Computed values

Experimentally, unstrained MnBi2Te4 (R-3m) has an ordered moment of 4.04 μB (for Mn, 10 K, neutron powder diffraction). Calculations on MnBi2Te4 (R-3m) (-3% biaxial strain in the (0001) plane) with rev-vdW-DF2 yield a largest local magnetic moment (spin contribution) of 4.118 μB, an E(ε) − E(0) of 12.44 meV atom⁻¹ and a mean in-plane normal stress in the tension-positive convention of -2.147 GPa.